Compound	Space group	Case	Theory	Remark	V/N [Å^3/atom]	expt.
Ge2In2STe4	Cm	at 8 GPa	DFT (LDA)	-	23.5	-
Ge2SiN4	I-42d	-	DFT-PBEsol	-	10.7	-
Ge$_3$Hf$_3$N$_8$	Pm	-	DFT-r2SCAN	-	14.3	-
GeSc2SeTe3	Imm2	-	PET-OMat-S (machine-learned potential)	-	28.2	-
TiZrHf$_2$Si$_4$	Pm	biaxial ε$_∥$ = +1.5%, (001) plane	PET-MAD-S 1.6 (machine-learned potential)	-	16.9	-
CdZn5STe5	P3m1	-	PET-MAD-S 1.6 (machine-learned potential)	-	28.0	-
YbBaPBr	R3m	ε_[0001] = -2.4%, uniaxial	PET-OMat-S (machine-learned potential)	doubtful: it relaxed to a cell whose proportions differ from the given one's by over 8%	29.0	-
coesite (SiO$_2$)	-	biaxial ε$_∥$ = +0.75%, (001) plane	DFT-PBEsol	-	11.7	unstrained SiO2 (C2/c): volume = 11.38 Å³/atom (diffraction)
CsCl-type InPd	-	-	DFT (LDA)	-	16.5	-
Mo$_2$W	P$\bar{3}$m1	biaxial ε$_∥$ = +3.6%, (0001) plane	PET-OMat-S (machine-learned potential)	-	16.6	-
ZrGa$_2$BaO$_6$	P4/mmm	-	PET-OMat-S (machine-learned potential)	-	11.8	-
Hg$_3$Cd$_5$S$_4$Se$_4$	R3m	-	revPBE+D3(BJ)	-	27.1	-
Hf$_2$PbBaO$_6$	P4/mmm	10 GPa	SevenNet-0 (machine-learned potential)	-	13.8	-
cubic Li3Bi	Fm-3m	-0.75% uniaxial strain along [111]	DFT-r2SCAN	-	18.8	-
Tl2Ga2SeTe3	Fmm2	+0.75% uniaxial strain along [100]	DFT (LDA)	-	28.1	-
Ni$_3$Co$_3$Fe$_2$	Pmmm	ε_[100] = -1.2%, uniaxial	MEAM (force field)	-	11.2	-
Na	Im$\bar{3}$m	-	DFT-PBEsol	-	35.8	volume = 37.98 Å³/atom (78 K, diffraction)
Si5C3Ge2	R3m	-0.5% biaxial strain in the (0001) plane	DFT-PBEsol	-	13.4	-
SrAl2TiO6	P4/mmm	-	DFT-r2SCAN	-	9.8	-
Sr3AsBi	Pm-3m	at 1.5 GPa	r2SCAN+SOC	-	38.5	-
EuPd2Ge2	P4/nmm	at 8 GPa	CHGNet 0.3.0 (machine-learned potential)	-	18.3	-
Pb3C2Ge	P3m1	at 1 GPa	MACE-MPA-0 (machine-learned potential)	-	22.4	-
GaIn$_3$N$_4$	P3m1	biaxial ε$_∥$ = +1.2%, (10$\bar{1}$0) plane	GFN1-xTB (tight binding)	-	16.3	-
rock-salt LiCl	-	biaxial ε$_∥$ = +2%, (111) plane	DFT (LDA)	-	15.7	unstrained LiCl (Fm-3m): volume = 17.00 Å³/atom (diffraction)
shandite Sn$_2$Co$_3$S$_2$	-	biaxial ε$_∥$ = +4.5%, (10$\bar{1}$0) plane	DFT-PBE	-	16.7	unstrained Sn2Co3S2 (R-3m): volume = 15.54 Å³/atom (diffraction)
PdAu7	Fm-3m	-	DFT (LDA)	-	16.4	-
HTaO$_3$	R$\bar{3}$	-	PET-MAD-S 1.6+D3(BJ) (machine-learned potential)	doubtful: it relaxed to a cell whose proportions differ from the given one's by over 8%	10.3	-
NaNO2	Imm2	+1% uniaxial strain along [010]	PET-OMAD-S (machine-learned potential)	-	13.4	unstrained NaNO2 (Imm2): volume = 13.92 Å³/atom (diffraction)
Al$_2$Au$_2$Th	P4/nmm	biaxial ε$_∥$ = +1.5%, (110) plane	optB86b-vdW	-	20.4	-
Zn3PBi	Pmm2	+0.8% biaxial strain in the (001) plane	DFT-PBEsol	-	21.7	-
AlSc$_2$YN$_4$	I4/mmm	ε_[001] = -3.6%, uniaxial	PET-MAD-S 1.6 (machine-learned potential)	-	11.4	-
Sn$_2$Ge$_3$Si$_7$	Cm	ε_[001] = +3%, uniaxial	DFT-r2SCAN	-	23.3	-